First-principles data

Q: What does rev-vdW-DF2 give for a sheet of GeIn2Te4 in R-3m (1 layer)?
A: The WF is 5.36 eV.

Q: What does HSE06 give for TlAlPAs(11-20) surface in P3m1, No. 156 (6.2 Å thick film)?
A: The CBM depth below vacuum is 4.51 eV.

Task: estimate the r2SCAN result for HfZr2N3 in I4/mmm, No. 139.
Answer: near-Fermi-level density of states (DOS, window half-width ≈ 0.4 eV) 0.312 states/eV per atom

Q: What does PBE give for Sc5InN6(100) surface in C2/m, No. 12 (4.8 Å thick film)?
A: The geometric slab thickness excluding atomic radii is 3.240 Å.

Q: What does r2SCAN give for the (001) surface of cubic RbBH4 in F-43m (17.4 Å film) (remark: doubtful: it includes the strain energy of another functional's geometry)?
A: The surface energy per unit area is 0.12 J m⁻².

Q: What does LDA give for a 2D sheet of GeBiSbTe4 in R3m, No. 160 (2L)?
A: The energy of cleavage is 0.28 J m⁻².

Q: What does MACE-MPA-0+D3(BJ) (machine-learned potential) give for NbOBrI in C2, No. 5?
A: The formation energy from the elements is -1.67 eV/atom.

Task: estimate the HSEsol result for lonsdaleite Ge(11-20) surface (8.0 Å layer with hydrogen surface passivation).
Answer: calculated lowest direct bandgap 2.324 eV

Q: What does MACE-MPA-0 (machine-learned potential) give for In2GaSb3 in Pm, No. 6?
A: The atomic volume is 33.9 A^3/atom.

Task: estimate the PBE result for ZrTiInN(11-20) surface in P-6m2, No. 187 (8.0 Å thick film).
Answer: mean nearest-neighbor separation 2.306 Å, geometric slab thickness excluding atomic radii 6.746 Å and separation of the closest pair of atoms 1.951 Å

Task: estimate the PBE result for NbMnGe(10-10) surface in P-62m, No. 189 (5.5 Å thick film).
Answer: near-Fermi-level density of states (DOS, window half-width ≈ 0.2 eV) 0.860 states/eV per atom, spin polarization P close to the Fermi level -0.86 % and maximum site-projected spin moment 2.738 μ_B

Task: estimate the PBEsol result for a neutral Fe vacancy in FePtPd2Ni4 in Pmm2 (under -0.5% of biaxial strain in the (010) plane ({100} on the underlying tetragonal axes), 32-atom cell).
Answer: near-Fermi-level density of states (DOS, window half-width ≈ 0.4 eV) 1.181 states/eV per atom, spin polarization P close to the Fermi level -45.08 %, net spin magnetization integrated over the cell 22.27 μ_B and maximum site-projected spin moment 2.877 μ_B

Task: estimate the HSE06@PBE result for Bi3SbSeTe5 in Cm, No. 8.
Answer: calculated lowest direct bandgap 0.878 eV

Q: What does PBE give for CdZrO3 in R32?
A: The me* is 0.37 m_e.

Q: What does PET-OMAD-S (machine-learned potential) give for SnPbSeS in I-4m2, No. 119?
A: The atomic volume is 26.1 A^3/atom.

Q: What does LDA give for the (11-20) surface of Ga2Al3As4Sb in R3m (8.3 Å film)?
A: The calculated lowest direct bandgap is 1.264 eV.

Q: What does SevenNet-0 (machine-learned potential) give for Li2GaAlO4 in C2/m (remark: without LO-TO splitting)?
A: The ω_max(Γ) is 590 cm⁻¹.

Task: estimate the r2SCAN result for Y3Sc3FeSb2 in Amm2, No. 38.
Answer: formation energy from the elements -0.61 eV/atom

Q: What does r2SCAN give for a neutral Va_Hf center in HfTiO4 in Pmc21, No. 26 (24 atoms/cell)?
A: The average outward displacement of the defect's nearest neighbors is -0.315 Å and the maximum host-atom displacement is 2.685 Å.

Task: estimate the PBE result for Ba3ZrTiSnO9 in Amm2, No. 38.
Answer: atomic volume 14.2 A^3/atom

Task: estimate the LDA result for TiSnGe4O12 in C2, No. 5 (remark: doubtful: it includes the strain energy of another functional's geometry).
Answer: formation energy from the elements -2.14 eV/atom

Q: What does PBEsol give for Ru4CoNiAl6 in Cmmm, No. 65 (remark: doubtful)?
A: The near-Fermi-level density of states (DOS, window half-width ≈ 0.4 eV) is 0.517 states/eV per atom and the spin polarization P close to the Fermi level is -8.86 %.

Task: estimate the EAM (force field) result for WMo(001) surface in P21/m, No. 11 (20.5 Å thick film).
Answer: surface energy per unit area 3.12 J m⁻²

Task: estimate the PBE result for InAuPdSn(11-20) surface in P3m1, No. 156 (8.4 Å thick film).
Answer: near-Fermi-level density of states (DOS, window half-width ≈ 0.2 eV) 0.514 states/eV per atom

Task: estimate the PBEsol result for YZrB4 in Immm, No. 71 (remark: doubtful: it includes the strain energy of another functional's geometry).
Answer: alloy formation enthalpy from the P6/mmm parent compounds YB2 and ZrB2 21.45 meV per atom

Task: estimate the HSE06@PBE result for Li4H3O3Cl in P21/m, No. 11.
Answer: calculated electronic band gap 6.41 eV

Q: What does SevenNet-l3i5 (machine-learned potential) give for M-type LuTaO4(010) surface (5.4 Å thick film)?
A: The surface energy per unit area is 1.27 J m⁻².

In experiments on undoped BaGa4Se7 (Pc), the band gap is 2.73 eV.
Q: What does HSE06@PBE give for a neutral Va_Se center (site 4 of 7) in BaGa4Se7 in Pc, No. 7 (24 atoms/cell)?
A: The calculated largest Eg near the Fermi energy is 1.196 eV and the calculated ε(lowest unoccupied) − ε(highest occupied) is 1.196 eV.

Task: estimate the PBEsol result for the (11-20) surface of SiGe in R-3m (5.9 Å film, hydrogen-capped).
Answer: centre-to-centre vertical distance between the film's highest and lowest atoms other than hydrogen 3.962 Å and minimum interatomic distance excluding H atoms 2.350 Å

Task: estimate the PET-OMAD-S (machine-learned potential) result for a neutral Hf vacancy (site 3 of 4) in a sheet of Hf6Ta2TeSSe14 (24-atom cell, from the pure elements).
Answer: ΔEf 5.02 eV

Task: estimate the vdW-DF2 result for HfTe2 in P-3m1, No. 164 (with +1.2% equibiaxial strain applied parallel to (0001)).
Answer: near-Fermi-level density of states (DOS, window half-width ≈ 0.4 eV) 0.248 states/eV per atom

Task: estimate the PBE result for Mn substituting for Co (site 4 of 8) in TaNb2Co8Ni in Pmm2 (6.25% Mn).
Answer: near-Fermi-level density of states (DOS, window half-width ≈ 0.4 eV) 0.908 states/eV per atom, spin polarization P close to the Fermi level -21.22 % and maximum site-projected spin moment 1.856 μ_B